Crystal, Symmetry, Case, Theory, Remark, Calculated band gap [eV], expt.
tetragonal Nb2Se, "P4/nmm, No. 129", -1% biaxial strain in the (001) plane, SOGGA, -, 0.00, -
Cs2AuH5, I4mm, "-3% biaxial strain in the (001) plane, other dimensions held", HSE03, -, 2.01, -
Al2TeSe, P3m1, -, rev-vdW-DF2, -, 0.91, -
A15 PtV3, "Pm-3n, No. 223", at 6 GPa, WC, -, 0.00, "PtV3 (Pm-3n) at ambient pressure: band gap = 0 eV (a metal, no gap)"
monoclinic Cd4Pb4Se2Te3S3, "Pm, No. 6", -, HSE06, "doubtful: the cells may differ in a second way, such as a distortion that only some of them made, so their differences needn't come from the stated change", 1.11, -
orthorhombic Ru3AgNiRh, "Amm2, No. 38", -, PBEsol, -, 0.00, -
hexagonal In2PAs, "P-6m2, No. 187", -, SCAN+rVV10, -, 0.00, -
Ca3CuN2O, P4/mmm, +3% uniaxial strain along [001], HSE06, -, 0.00, -
triclinic Li2HPS4, "P1, No. 1", -, PBEsol+D3, -, 2.48, -
trigonal NaCsFrSb, "P-3m1, No. 164", -, vdW-DF-cx, -, 0.37, -
orthorhombic Ni5Ti, "Cmmm, No. 65", -, HSE06, -, 0.00, -
monoclinic Bi2MgO4, "C2/m, No. 12", at 1.5 GPa, r2SCAN0+SOC, -, 3.86, -